Simulation summary

Within PBEsol, hexagonal La2O3 in P-3m1 (-3.6% uniaxial strain along [0001], other dimensions held) (remark: doubtful) is found to have a directional harmonic mean hole mass ⟨1/m$_{h}$*⟩⁻¹ of 1.674 m₀. KLaS2 in R-3m was studied in PBEsol, where its cell volume per atom equals 28.2 Å3/atom. When it is measured, the volume is 28.79 Å³/atom (300 K, diffraction). Within r²SCAN, rhombohedral Ti$_{3}$Ta$_{3}$Al$_{2}$ in #155 is found to have a compression modulus of 147 GPa. TiCoAg2 in P4mm was studied in PET-OMat-S (machine-learned potential), where its compression modulus equals 106 GPa.